Calculated properties

Within r²SCAN+rVV10+SOC, Au3Cd [Pm-3m] is found to have a ΔE_f of -0.15 eV per atom.

Experimentally, Ti3N4 (I-43d) has a bulk modulus of 290 GPa (X-ray P-V equation of state in a diamond anvil cell). Th3P4-type titanium(IV) nitride was studied in PBEsol, where its compression modulus equals 254 GPa.

Within WC, HfZrRu2P2 [P-4m2] (remark: doubtful: it includes the strain energy of another functional's geometry) is found to have a ΔE_f of -0.62 eV per atom.

Within PBEsol, CsKRb3F5 [Cm] is found to have a calculated energy band gap of 5.61 eV.

ZrAu2Ga [I4/mmm] was studied in r2SCAN, where its cell parameter a equals 4.296 Å, its unit-cell parameter c equals 7.877 Å, its crystallographic density D_x equals 12.68 g/cc and its nearest-neighbor distance averaged over all atoms equals 2.914 Å.

Within PBEsol, MgZr2Zn [P4/mmm] is found to have an electronic DOS in a window of about ±0.2 eV centered on the Fermi energy of 0.904 states/eV per atom, a Hill shear modulus of 31.86 GPa, an isotropic Young's modulus in the Voigt–Reuss–Hill (VRH) scheme of 85.24 GPa, a second-order elastic constant C11 of 134.6 GPa, a second-order elastic constant C12 of 49.48 GPa and a second-order elastic constant C13 of 77.39 GPa.

Within r2SCAN, PbGe8Si3 [P3m1] (at p = 2 GPa) is found to have a volumetric strain of -2.671 %.

Within r2SCAN, TiAg3 [P6_3/mmc] is found to have an atomic volume of 17.3 Å³ per atom.